Simulation summary

Compound, Space group, Case, measured, Theory, Remark, Electron affinity χ [eV]
(11-20) wurtzite indium antimonide surface, -, 9.4 Å thick film, InSb (F-43m): electron affinity 4.59 eV, HSEsol, -, 3.77
GaAl4P3As2, Imm2, "(100) surface, 5.9 Å film", -, HSE06@PBE, -, 4.86
(11-20) CdZnTe2 surface, P3m1, 6.7 Å thick film, -, HSE06@PBE, -, 3.36
(110) thortveitite-type cadmium pyroarsenate surface, C2/m, 11.1 Å thick film, -, PBE, -, 5.44
(001) Sc4InN5 surface, I4/m, 4.5 Å thick film, -, r2SCAN+rVV10, -, 2.17
SiH, P-3m1, "ultrathin sheet, 1 layer thick", -, PBEsol+D3, -, 2.92
(100) HZO surface, Pmmn, 7.1 Å thick film, -, WC, -, 2.17
CsLuS2, P63/mmc, "(11-20) surface, 9.9 Å film", -, LDA, -, 2.20
cadmium selenide, -, "(110) thin film, ~13 Å thick", -, HSE06@PBE, -, 4.44
(10-10) 2H-silicon carbide surface, P63mc, H-terminated 5.3 Å slab, -, PBEsol+D3, -, 1.77
(11-20) SiGe surface, P-3m1, H-terminated 9.9 Å slab, -, LDA, -, 3.71
AlSe, C2/m, "sheet, 4 layers", -, PBE0@PBE, -, 2.96
Cu2WS2Se2, Fmm2, "sheet, 2 layers", -, PBE+D3(BJ), doubtful, 3.87
quartz (silica), P3221, "(0001) surface, 9.1 Å thick film", "SiO2 (amorphous): electron affinity 0.9 eV (300 K, approximate)", PW91, -, 4.64
ScInN2, R-3m, "(11-20) surface, 8.2 Å film", -, r2SCAN+D3(BJ), -, 3.70
α-tin monoxide, P4/nmm, "ultrathin sheet, 1 layer thick", "SnO (P4/nmm): electron affinity 3.8 eV (printed film about 4 nm thick, UPS)", vdW-DF-cx, -, 2.18